First-principles data

Task: estimate the rev-vdW-DF2 result for Ga$_{2}$S$_{2}$Te (R3m) (lattice parameters set to Sb$_{2}$S$_{2}$Te values).
Answer: DOS near E$_{F}$ (about ±0.2 eV) 0.413 states/eV per atom

Q: What does SCAN give for Si$_{5}$C (I$\bar{4}$m2) (remark: doubtful: it includes the strain energy of another functional's geometry)?
A: The ΔE$_{f}$ is 0.24 eV atom⁻¹.

Task: estimate the DFT-PBEsol result for MgAg$_{2}$GeS$_{4}$ (I$\bar{4}$).
Answer: CBM effective mass 0.18 m0

Q: What does DFT-r2SCAN give for SrPtGe3 (I4mm)?
A: The lattice constant a is 4.515 Å, the lattice constant c is 10.11 Å, the crystal density is 8.068 g/cm³, the mean NN distance is 2.665 Å, the shortest Pt–neighbor distance in the first coordination shell is 2.479 Å and the longest center-to-vertex distance in the Pt coordination polyhedron is 2.512 Å.
In experiments on it, a = 4.486, c = 10.136 Å (X-ray powder diffraction).